{"formula": "BeS", "sg": "P42/mnm", "case": "+1% uniaxial strain along [001]", "xc": "HSE06", "computed direct band gap [eV]": 4.999}
{"formula": "rhombohedral In5P2As3", "sg": "R3m, no. 160", "xc": "r2SCAN+rVV10", "computed direct band gap [eV]": 0.422, "experiment": "In5P2As3 (alloy, F-43m): band gap 0.79 eV (film, 77 K, photoluminescence)"}
{"formula": "tetragonal Ba2ZrHfO6", "sg": "P4/mmm, no. 123", "xc": "GW (G₀W₀@PBEsol)", "computed direct band gap [eV]": 5.118}
{"formula": "orthorhombic Ga3AlAs2Sb2", "sg": "Pmm2, no. 25", "case": "(100) biaxial strain, ε = -0.8%", "xc": "TPSSh", "computed direct band gap [eV]": 0.814}
{"formula": "rhombohedral Ga2Sc2AlN5", "sg": "R3m, no. 160", "case": "at 9 GPa", "xc": "r2SCAN+D3(BJ)-ATM", "computed direct band gap [eV]": 1.785}
{"formula": "rhombohedral Sn3TeSe5", "sg": "R3, no. 146", "case": "(0001) biaxial strain, ε = +1.5%", "xc": "HSE06", "computed direct band gap [eV]": 1.104}
{"formula": "hexagonal LiO", "sg": "P-62m, no. 189", "xc": "PBEsol", "computed direct band gap [eV]": 2.836, "experiment": "LiO (P63/mmc): optical gap 3.0 eV (powder, 295 K, UV/Vis diffuse reflectance)"}
{"formula": "rhombohedral InGa3AlN5", "sg": "R3m, no. 160", "case": "(0001) biaxial strain, ε = -0.8%", "xc": "HISS", "computed direct band gap [eV]": 2.847, "E_strained − E_unstrained [meV per atom]": 2.141, "average of the two in-plane principal stresses (tension taken as positive) [GPa]": -3.704}
{"formula": "hexagonal ScHAt2", "sg": "P63/mmc, no. 194", "xc": "r2SCAN+D3(BJ)", "computed direct band gap [eV]": 2.350}
{"formula": "Sc2PbSnO6", "sg": "R3", "case": "+2% biaxial strain in the (0001) plane", "xc": "HSE06", "computed direct band gap [eV]": 3.445, "E_strained − E_unstrained [meV per atom]": 10.15, "average of the two in-plane principal stresses (tension taken as positive) [GPa]": 6.166}
{"formula": "rhombohedral YSc2AlN4", "sg": "R-3m, no. 166", "case": "+1.6% biaxial strain parallel to (10-10), zero out-of-plane strain", "xc": "r2SCAN", "computed direct band gap [eV]": 1.652}
{"formula": "orthorhombic Al2SSe2", "sg": "Imm2, no. 44", "case": "cell parameters taken from Ga2SSe2", "xc": "HSE06", "computed direct band gap [eV]": 3.284}